First-principles data

compound	space group	system	method	remark	result	experiment
cubic ZnCo<sub>2</sub>Ge	Fm-3m, cubic	-	WC	-	theoretical E<sub>g</sub> 0.00 eV	-
orthorhombic Y<sub>2</sub>GaIn<sub>2</sub>As	Amm2, orthorhombic	under 0.5 GPa	LAK	-	electronic DOS in a window of about ±0.2 eV centered on the Fermi energy 0.291 states/eV per atom	-
Al4P2BiSb	Pmm2	-	DFT-PBE	-	frequency of the lowest Γ-point optical mode (negative values denote imaginary frequencies) 51.70 cm^-1	-
cubic NbFe<sub>2</sub>Al	Fm-3m, cubic	keeping the VFe<sub>2</sub>Al lattice	SevenNet-0 (machine-learned potential)	without LO-TO splitting	ω<sub>max</sub>(Γ) 412 cm^-1	-
tetragonal La<sub>3</sub>Ti<sub>2</sub>N<sub>3</sub>O<sub>4</sub>	I-4m2, tetragonal	-1% uniaxial strain parallel to [110]	DFT-PBE	-	average Poisson strain 0.288 %	-
cubic strontium titanium trioxide	Pm-3m, cubic	uniaxial [111] strain of +1.5%, laterally clamped	DFT (LDA)	doubtful	frequency of the lowest Γ-point optical mode (negative values denote imaginary frequencies) -97.44 cm^-1	-
orthorhombic Sr<sub>2</sub>CoF<sub>6</sub>	Cmce, orthorhombic	-	PBE+U	-	volume per atom 15.6 Å3/atom	-
monoclinic SiZrO<sub>4</sub>	P2<sub>1</sub>, monoclinic	-	HSE06@PBE	-	theoretical E<sub>g</sub> 4.33 eV	SiZrO4 (amorphous): band gap 6.0 eV
triclinic YTaBr<sub>7</sub>Cl	P1, triclinic	-	PBE+D3(BJ)	-	volume per atom 32.0 Å3/atom	-
K2ClI	P4/mmm	-	DFT-PBE	-	theoretical smallest direct gap 4.224 eV	-
SnSi11	Cm	-	DFT-PBE	-	heat of formation 0.06 eV atom⁻¹	-
trigonal MgCo<sub>3</sub>O<sub>4</sub>	P3m1, trigonal	-	rigid-ion Morse (force field)	not the ground state	bulk modulus 117 GPa	-
cubic Ba<sub>2</sub>SrIrO<sub>6</sub>	Fm-3m, cubic	-	DFT-PBEsol	not the ground state; doubtful	electronic DOS in a window of about ±0.2 eV centered on the Fermi energy 0.342 states/eV per atom; highest spin moment of any atom 1.365 μ_B	-
tetragonal sodium metaniobate	P4/mbm, tetragonal	-	WC	-	average electron effective mass 0.40 m₀	-
tetragonal scheelite KO<sub>4</sub>I	-	-	DFT-PBE	-	volume per atom 18.6 Å3/atom	volume 17.49 Å³/atom (diffraction)
tetragonal Ba<sub>2</sub>YTaO<sub>6</sub> (barium yttrium tantalate)	P4/mmm, tetragonal	keeping the Ba<sub>2</sub>YBiO<sub>6</sub> lattice	HSEsol	-	theoretical E<sub>g</sub> 4.27 eV	unstrained Ba2YTaO6 (Fm-3m): band gap 4.6 eV (powder, diffuse reflectance)
rhombohedral W<sub>4</sub>Cr	R-3m, rhombohedral	-2% (11-20) biaxial strain	DFT-PBE	-	volume per atom 15.0 Å3/atom	-
TiPtSi	Pnma	-	DFT-r2SCAN	-	lattice constant a 6.354 Å; cell parameter along the b axis 3.796 Å; unit-cell edge length c 7.351 Å; D<sub>calc</sub> 10.15 g/cc; average distance from each atom to its closest neighbor 2.470 Å; d<sub>min</sub>(Ti–first shell) 2.635 Å	a = 6.336, b = 3.802, c = 7.337 Å (powder XRD, on the paper's own axes)
orthorhombic WMoTiSi<sub>3</sub>	Amm2, orthorhombic	-	DFT-r2SCAN	-	theoretical E<sub>g</sub> 0.00 eV	-
rhombohedral HfSiC<sub>2</sub>	R3m, rhombohedral	-	DFT-PBE	doubtful	reciprocal of the direction-averaged inverse hole effective mass 1.296 m₀	-
rhombohedral CoAg	R-3m, rhombohedral	-	DFT-PBE	-	electronic DOS in a window of about ±0.2 eV centered on the Fermi energy 0.997 states/eV per atom; mean Fermi speed 3.523 10⁵ m/s; spin polarization P close to the Fermi level -70.55 %; highest spin moment of any atom 1.826 μ_B	-
rhombohedral elemental antimony	R-3m, rhombohedral	+1.2% (0001) biaxial strain	PET-OMat-S (machine-learned potential)	-	energy difference ΔE with respect to the unstrained lattice 2.453 meV per atom; average in-plane normal stress (+ tensile, − compressive) 1.018 GPa	-
tetragonal MnCoPt	I4mm, tetragonal	+0.5% (100) biaxial strain	DFT-PBEsol	-	volume per atom 12.6 Å3/atom	-
CoBr<sub>2</sub> (cobaltous bromide)	-	two-dimensional (2D) nanosheet, ε<sub>biax</sub> = -1.5% in plane	MS2	-	E<sub>vac</sub> − E<sub>CBM</sub> 4.95 eV	-
Li3Cr3FeO8	P-1	-	PBE+U	-	lattice constant a 5.890 Å; cell parameter along the b axis 5.907 Å; unit-cell edge length c 5.958 Å	-
orthorhombic nickel monogermanide	Pnma, orthorhombic	+1.6% uniaxial strain parallel to [100]	DFT-PBEsol	-	volume per atom 13.1 Å3/atom	unstrained NiGe (Pnma): volume 13.40 Å³/atom (diffraction)
MnFe3	P4/mmm	-2% biaxial strain in the (110) plane	DFT-PBE	-	lattice constant a 4.037 Å; unit-cell edge length c 2.746 Å; D<sub>calc</sub> 8.265 g/cc; average distance from each atom to its closest neighbor 2.441 Å; d<sub>min</sub>(Fe–first shell) 2.441 Å; d<sub>max</sub> from Fe to its first coordination shell 2.441 Å	-
monoclinic In<sub>3</sub>AlGaAs<sub>5</sub>	Cm, monoclinic	-0.5% uniaxial strain parallel to [010]	HSE06@PBE	-	theoretical smallest direct gap 0.837 eV	-
LuYAl2O6	P4/mmm	at 16 GPa	DFT (LDA)	-	theoretical E<sub>g</sub> 2.89 eV	-
trigonal ZnSnN<sub>2</sub> (zinc tin nitride)	P3m1, trigonal	-	DFT (LDA)	-	volume per atom 13.2 Å3/atom	-
hexagonal ZrWAlC	P-6m2, hexagonal	-	rSCAN	-	electronic DOS in a window of about ±0.4 eV centered on the Fermi energy 0.499 states/eV per atom	-
Pt2SeTe3	Pm	-	DFT-r2SCAN	-	electronic DOS in a window of about ±0.2 eV centered on the Fermi energy 0.302 states/eV per atom	-